Simulation summary

Q: What does RPBE give for filled skutterudite LaP$_{12}$Ru$_4$?
A: The unit-cell parameter a is 8.149 Å.
In the lab, LaP12Ru4 (Im-3) shows a = 8.061 Å (filled skutterudite, 300 K, synchrotron diffraction).

Task: estimate the PET-OMat, Reuss's bound at 300 K, on a structure that the potential relaxed and DFT didn't result for GaNTi$_2$ MAX phase.
Answer: incompressibility 138 GPa
As measured, it has a bulk modulus of 189 GPa (powder, synchrotron XRD in a diamond anvil cell to 50 GPa).

Task: estimate the hybrid DFT (HSE06) result for elpasolite caesium silver bismuth chloride.
Answer: mean atomic volume 32.3 Å³ per atom
In the lab, it shows a volume of 31.43 Å³/atom (293 K, diffraction).

Task: estimate the CAM-B3LYP result for BaCuFTe (P4/nmm) (based on the r2SCAN crystal structure).
Answer: calculated minimum direct energy gap 4.54 eV
When it is measured, the band gap is 2.3 eV.

Q: What does vdW-DF2 give for 2H-tungsten(IV) selenide?
A: The mean atomic volume is 23.4 Å³ per atom.
In experiments on it, the volume is 20.26 Å³/atom (diffraction).

Task: estimate the rVV10 result for diamond cubic Si (Fd-3m).
Answer: longitudinal elastic wave velocity 8.69 km s⁻¹, transverse sound speed c$_T$ 5.30 km s⁻¹ and Debye temperature θ$_D$ 632 K
When it is measured, the longitudinal speed of sound is 8.43 km/s (approximate), the transverse speed of sound is 5.39 km/s (single crystal) and the Debye temperature is 649 K (0 K, from elastic constants).

Q: What does DFT (PBEsol) give for dithallium oxide (R$\bar{3}$m)?
A: The unit-cell parameter a is 3.507 Å and the lattice constant c is 37.834 Å.
As measured, Tl2O (R-3m) has a = 3.516, c = 37.84 Å (anti-CdI2 polytype, rhombohedral).

Q: What does optB88-vdW give for Ag$_2$I$_4$MoO$_{14}$ (C2/c)?
A: The calculated minimum direct energy gap is 1.79 eV.

Task: estimate the DFT (PBEsol) result for pyrochlore yttrium dititanate (remark: the highest polar mode's).
Answer: zone-center transverse-optic mode frequency ω$_{TO}$ 530 cm-1

Task: estimate the revPBE result for Ca4LaO(BO3)3 (Cm).
Answer: unit-cell parameter a 8.277 Å, lattice parameter b 16.371 Å, lattice constant c 3.689 Å and angle β between lattice vectors a and c 101.52 °
Experimentally, it has a = 8.166, b = 16.076, c = 3.631 Å (295 K, powder XRD, on the paper's own axes).

Q: What does revPBE+D3 give for BBe$_2$HO$_4$ (Pbca)?
A: The calculated E$_{gap}$ is 6.28 eV.

Task: estimate the PBE+U result for the iron vanadium oxide FeV$_2$O$_4$ (Fd$\bar{3}$m).
Answer: E$_{form}$ -2.25 eV/atom

Task: estimate the r2SCAN+rVV10, corrected for spin-orbit coupling result for the lithium ytterbium tungsten oxide LiYbW$_2$O$_8$ (P2/c).
Answer: calculated E$_{gap}$ 0.79 eV

Task: estimate the r2SCAN+D3 result for Heusler Co$_2$GaTi.
Answer: E$_{form}$ -0.54 eV/atom
Experimentally, it has a formation enthalpy of -216.8 kJ/mol (powder, 298 K, high-temperature direct synthesis calorimetry).

Q: What does optB86b-vdW give for orthorhombic lanthanum gallium oxide?
A: The E$_{form}$ is -2.88 eV/atom.

Q: What does PBE0 give for pseudobrookite-type magnesium dititanate?
A: The calculated E$_{gap}$ is 5.30 eV.
In the lab, it shows a band gap of 3.4 eV (pseudobrookite).